Computed values

Crystal, Space group, Case, Functional, Volume [Å^3/atom], measured
hexagonal Al₂InP₃, P6₃22, (101̄0) in-plane biaxial strain of -1.2%, r²SCAN+rVV10, 17.5, -
tetragonal ZrTa₂Ru, P4mm, -, optPBE-vdW, 18.1, -
rhombohedral YNi₂Ge, R3̄m, -, DFT (PBEsol), 16.1, -
hexagonal Ti₆PtSn₂, P6̄2m, -, MACE-MPA-0 (machine-learned potential), 18.0, -
trigonal InGaP₂, P3m1, at a pressure of 0.5 GPa, GFN1-xTB (tight binding), 23.9, -
Ti3In5, Pmmm, -, TM, 19.5, -
monoclinic As₂Sb₂SeSTe₄, P2/m, -, rVV10, 29.6, -
rhombohedral SnGeBi₂Te₅, R3m, -, r²SCAN+rVV10, 33.0, -
VRh3, Pm-3m, +1.5% uniaxial strain along [111], DFT (PBEsol), 13.4, unstrained VRh3 (Pm-3m): volume 13.66 Å³/atom (diffraction)
trigonal K₂Mg₂Si₂O₇, P3̄1m, at a pressure of 3 GPa, SCAN, 11.0, -
tetragonal Pt₃AuZn₂, P4/mmm, -, HISS, 14.8, -
Ta5Mo2, R-3m, -, vdW-DF2, 18.5, -
trigonal Ga₃AlP₂Sb₂, P3m1, -, DFT-LDA, 23.7, -
cubic Sc₂RuIr, Fm3̄m, -, DFT-LDA, 15.5, -
monoclinic Sr₂Mg₂Pt₂Si₃Ge, C2, -, r2SCAN meta-GGA, 19.7, -
monoclinic MgPbSn₂Te₄, P2/m, -, DFT-LDA, 29.5, -
HfPtS4, P-3m1, +1% biaxial strain in the (0001) plane, r²SCAN+D3(BJ), 20.8, -
hexagonal WMo₄C₅, P6̄m2, -, MACE-MPA-0 (machine-learned potential), 10.3, -
cubic niobium monoxide (NbO), Pm3̄m, +1% axial strain in the [111] direction, DFT-LDA, 12.1, unstrained NbO (Pm-3m): volume 12.44 Å³/atom (diffraction)
rhombohedral Pb₂Hg₂Zn₃Te₇, R3m, -, SOGGA, 33.9, -
tetragonal ScRuZn₂, I4/mmm, -, r2SCAN meta-GGA, 15.0, -
orthorhombic Ta₅Bi, Cmmm, -, DFT (PBEsol), 18.6, -
SrAuGe3, I4mm, -, optB88-vdW, 22.8, -
tetragonal Sc₃NiIn₂, P4/mmm, -, PET-OMat-S (machine-learned potential), 20.3, -